InAl2P3, (010) film, about 12 Å thick ({110} on the underlying cubic axes), with Sb for the outermost P; HSE06@PBE; electron affinity 3.91 eV
Mo2C (Pbcn); PET-MAD-S 1.6 (machine-learned potential); mean atomic volume 12.4 Å^3/atom
W2Nb3C2N3 (P3m1), neutral vacant W site (site 1 of 2), 40 atoms per supercell; GGA-PBE; density of states within about 0.4 eV of the Fermi energy 0.274 states/eV per atom
In6P2As3Sb (Cm); GGA-PBEsol; mean atomic volume 28.2 Å^3/atom
PdNiSi2 (Pmn21); GGA-PBEsol; a 3.397 Å; b-axis lattice constant 5.362 Å; cell parameter along the c axis 5.822 Å; density 6.930 g/cm³; average distance from each atom to its closest neighbor 2.334 Å; smallest interatomic separation 2.332 Å
β-Si3N4(0001), d_slab = 7.3 Å; HSE06@PBE; ionisation energy 6.68 eV
rutile-type SiO2, B substitutional on Si, substitution level 1/8; r2SCAN+D3(BJ)-ATM; calculated widest band gap in the vicinity of the Fermi level 6.150 eV; calculated energy gap between occupied and unoccupied states 0.000 eV [lab value: undoped SiO2 (P42/mnm): optical gap = 8.75 eV (single crystal, 290 K, optical absorption threshold)]
Ir3Te5Se (Cm); r²SCAN; formation enthalpy -0.37 eV/atom
Cd2SeTe (P3m1); HSEsol; calculated E_g 0.99 eV
hcp Cu(0001), d_slab = 16.6 Å; SCAN; work function Φ 4.93 eV [lab value: Cu (Fm-3m): work function = 4.4 eV (solid, thermionic emission)]
MoW2Ta (C2/c); r2SCAN+rVV10 (remark: doubtful: it includes the strain energy of another functional's geometry); formation enthalpy -0.07 eV/atom
Ga4AlAs5 (R3m); GGA-PBE; calculated widest band gap in the vicinity of the Fermi level 0.366 eV; calculated energy gap between occupied and unoccupied states 0.366 eV [lab value: Al0.2Ga0.8As (alloy, F-43m): band gap = 1.7 eV (film, host layers of quantum well solar cell)]
Cu3Co(111) (Pm-3m), d_slab = 6.1 Å; revPBE; net magnetization 0.35 μB per atom
Zr2HfCN2 (P-3m1), B substitutional on C, substitution level 1/4; r2SCAN+rVV10; density of states within about 0.4 eV of the Fermi energy 0.259 states/eV per atom
delta′-NbN (P63/mmc), V substituting for Nb, 1 in 18; GGA-PBE; a 2.975 Å; cell parameter along the c axis 5.543 Å; average distance from the impurity site to the 6 nearest atoms 2.169 Å; volume change per atom -0.985 %
MgSiO3 (C2/m), neutral F in an interstitial position, 30 atoms per supercell; GGA-PBEsol (remark: doubtful); net spin magnetisation per cell 0.500 Bohr magnetons; maximum spin magnetic moment on a single atom 0.175 Bohr magnetons